Simulation summary

monoclinic Br2ISc (C2/m), two-dimensional (2D) nanosheet, 1-layer-thick film by HSE06+D3 => theoretical band gap E_g 3.88 eV
Ti5CrN6 (C2/m) by r²SCAN (remark: not the ground state) => theoretical band gap E_g 0.00 eV
CsRhSe2 (P-3m1), (11-20) surface, 5.8 Å film by PBEsol => theoretical band gap E_g 0.00 eV
orthorhombic BiIn2Te(001) (Cmcm), 12.3 Å thick by HSEsol+SOC (remark: doubtful: the gap is so narrow that the bands may be crossed or inverted) => theoretical band gap E_g 0.14 eV
monoclinic Fe5O8(110) (C2/m), 14.3 Å thick by HISS (remark: doubtful: the run may have ended in a false, metastable or unconverged electronic or spin state) => theoretical band gap E_g 0.00 eV
monoclinic Cd5S2Se3(100) (C2), 18.9 Å thick by HSE06 => theoretical band gap E_g 1.52 eV
tetragonal lanthanum niobate(101), 14.6 Å thick by HSE12s => theoretical band gap E_g 5.61 eV; vs measured: LaNbO4 (C2/c): optical gap 4.35 eV (from a fit that allows for excitons, at an unstated temperature, by diffuse reflectance, on a powder)
trigonal BaP2Pd2Sr (P-3m1) by PBEsol => theoretical band gap E_g 0.00 eV
rhombohedral Ag2GaInY4(11-20) (R-3m), 7.7 Å thick by HSE06 => theoretical band gap E_g 0.00 eV
tetragonal AgAl2Ti(100) (I-4m2), 3.9 Å thick by WC => theoretical band gap E_g 0.00 eV
BaAg2BSe4 (I-42m) by r²SCAN => theoretical band gap E_g 0.00 eV
rhombohedral AgPd2RhSc4(10-10) (R-3m), 5.3 Å thick by r²SCAN => theoretical band gap E_g 0.00 eV